DFT results

HSE06 run on Mg3GeTa6O20 (space group Cmm2, no. 35) finished: calculated direct band gap = 4.38 eV, ρ_calc = 7.69 g/cc, E_compound − E_competing phases = 26 meV atom⁻¹
HSE06 run on In2SiO5 (space group Pnnm, no. 58) finished: calculated direct band gap = 3.96 eV, calculated SOC-corrected band gap = 3.84 eV
HSE06 run on LaTiSbO6 (space group P312) finished: calculated direct band gap = 4.83 eV
HSE06 run on Bi2Zr6O15 (space group Pc, no. 7) finished: calculated direct band gap = 3.55 eV
r2SCAN+rVV10 run on rhombohedral GeSe (space group R3m) finished: calculated direct band gap = 0.52 eV [experiment: GeSe (orthorhombic layered, Pnma): smallest direct gap 1.21 eV (300 K, photoreflectance)]
r²SCAN run on chalcopyrite ZnSiAs2 finished: calculated direct band gap = 1.43 eV [experiment: smallest direct gap 2.13 eV (chalcopyrite, 298 K)]
HSE06 run on CsGaTe2 (space group C2/c, no. 15) finished: calculated direct band gap = 2.38 eV
HSE06 run on Ba2CaAs2 (space group P21/c) finished: calculated direct band gap = 2.11 eV, calculated SOC-corrected band gap = 2.09 eV
HSE06 run on Hg7In2Se8S2 (space group P-4, no. 81) finished: calculated direct band gap = 1.08 eV, calculated SOC-corrected band gap = 1.02 eV
HSE06 run on CuHgBe2InTe5 (space group C2221, no. 20) finished: calculated direct band gap = 1.51 eV, calculated SOC-corrected band gap = 1.29 eV, ρ_calc = 6.18 g/cc, E_compound − E_competing phases = 35 meV atom⁻¹
HSE06 run on Cs2HfW2TeO12 (space group C2/m) finished: calculated direct band gap = 4.11 eV, ρ_calc = 6.73 g/cc, E_compound − E_competing phases = 10 meV atom⁻¹
HSE06 run on Sr3IrO6 (space group P21/c, no. 14) finished: calculated direct band gap = 2.08 eV
HSE06 run on NaLiSc2Te4 (space group P-3m1, no. 164) finished: calculated direct band gap = 2.07 eV, calculated SOC-corrected band gap = 0.98 eV
HSE06 run on LiSbTe2 (space group R-3m, no. 166) finished: calculated direct band gap = 1.18 eV, calculated SOC-corrected band gap = 0.84 eV
HSE06 run on As4O6 (space group I-43m) finished: calculated direct band gap = 4.35 eV [experiment: As4O6 (monoclinic, P21/c): band gap 4.0 eV]
HSE06 run on BiGaSn2O8 (space group Immm, no. 71) finished: calculated direct band gap = 1.50 eV